{"compound": "R8 Ge", "space_group": "R-3", "experiment": "Ge (cubic, Fd-3m): density = 5.323 g/cm³ (298 K)", "method": "r²SCAN", "lattice constant a [Å]": 9.888, "lattice constant c [Å]": 5.909, "density [g/cm³]": 5.785, "mean distance to the nearest neighbour [Å]": 2.465}
{"compound": "potassium sulfide KS", "space_group": "P-62m, #189", "method": "PET-OMat-S (machine-learned potential)", "volume [Å³/atom]": 31.5}
{"compound": "scandium indium gallium oxide ScIn2GaO6", "space_group": "P-6m2, #187", "method": "MACE-MPA-0 (machine-learned potential)", "remark": "without LO-TO splitting", "top optical phonon [cm-1]": 603}
{"compound": "BaPt5 intermetallic", "space_group": "P6/mmm, #191", "system": "biaxial ε∥ = -1.5%, (0001) plane", "method": "LAK", "volume [Å³/atom]": 20.1}
{"compound": "Mg2GeO4", "space_group": "P-3m1", "experiment": "Mg2GeO4 (Fd-3m): volume = 10.01 Å³/atom (diffraction)", "method": "r²SCAN", "volume [Å³/atom]": 10.9}
{"compound": "zirconium titanium selenide ZrTi3Se8", "space_group": "P-4m2, #115", "system": "biaxial ε∥ = -1%, (100) plane", "method": "rev-vdW-DF2", "density of states within about 0.4 eV of the Fermi level [states/eV per atom]": 0.438}
{"compound": "thallium scandium fluoride TlScF4", "space_group": "P4/mmm, #123", "system": "uniaxial strain ∥ [001]: +1%", "method": "GGA-PBEsol", "remark": "without LO-TO splitting", "top optical phonon [cm-1]": 515}
{"compound": "Al4NPAs2", "space_group": "Pmm2, #25", "method": "PBE+D3(BJ)", "density of states within about 0.2 eV of the Fermi level [states/eV per atom]": 0.197}